Within DFT (LDA), calcium cadmium bromide (CaCdBr₂) (space group R3̄m, no. 166) is found to have an average ε∞ of 4.150, a static refractive index n(0) averaged over directions of 2.037, a Δn (ne − no) of -0.245 and a lowest Γ-point phonon frequency excluding acoustic modes (imaginary reported as negative) of 24.61 cm^-1.
Au2S (space group Pn-3m) was studied in DFT (r2SCAN), where its cell volume per atom equals 24.5 Å^3/atom. In the lab, it shows a volume of 21.09 Å³/atom (diffraction).
As2S5 (space group Fdd2) was studied in DFT-PBEsol, where its speed of sound (shear waves, polycrystal) equals 1.512 km/s and its Debye characteristic temperature from elastic data equals 165.2 K.
Within hybrid DFT (HSE06), ordered MnSe₀.₁₂₅Te₀.₈₇₅ (space group P3m1, no. 156) (remark: not the ground state) is found to have an enthalpy of formation of -0.74 eV/atom.
Within LAK, Hf₄N₂AsSb (space group P6̄m2, no. 187) is found to have a cell volume per atom of 16.4 Å^3/atom.
Y₂Sc₂Si₂N (space group I4/mmm, no. 139) was studied in PET-OMat-S (machine-learned potential), where its modulus of rigidity (Hill average) equals 59.43 GPa, its Hill-averaged Young's modulus equals 147.1 GPa, its elastic constant C11 equals 197.7 GPa, its elastic constant C12 equals 47.49 GPa, its elastic constant C13 equals 47.29 GPa and its elastic constant C33 equals 164.6 GPa.
intermetallic W₃Fe₅ (space group P4/mmm, no. 123) was studied in WC, where its magnetic moment equals 1.16 μ_B/atom.
ordered Sc₀.₅In₀.₅N (space group C2/m, no. 12) was studied in DFT (r2SCAN), where its enthalpy of formation equals -1.02 eV/atom.
intermetallic BaSr₂CaPd (space group P4/mmm, no. 123) was studied in MS2, where its mean density of states in a window of roughly ±0.2 eV centred on EF equals 0.845 states/eV per atom.
intermetallic TiAuAl₂ (space group P4/mmm, no. 123) was studied in DFT-PBEsol, where its mean density of states in a window of roughly ±0.2 eV centred on EF equals 0.467 states/eV per atom, its average Fermi velocity equals 4.951 10⁵ m/s, its modulus of rigidity (Hill average) equals 72.59 GPa, its Hill-averaged Young's modulus equals 184.9 GPa, its elastic constant C11 equals 222.3 GPa and its elastic constant C12 equals 100.0 GPa.
Mo2IrRh (space group I4/mmm) was studied in DFT-PBEsol, where its mean density of states in a window of roughly ±0.2 eV centred on EF equals 0.517 states/eV per atom, its average Fermi velocity equals 7.093 10⁵ m/s, its modulus of rigidity (Hill average) equals 179.9 GPa, its Hill-averaged Young's modulus equals 454.4 GPa, its elastic constant C11 equals 458.4 GPa and its elastic constant C12 equals 273.0 GPa.
gallium scandium aluminum nitride (GaSc₃AlN₅) (space group P1, no. 1) was studied in DFT (r2SCAN), where its enthalpy of formation equals -1.50 eV/atom.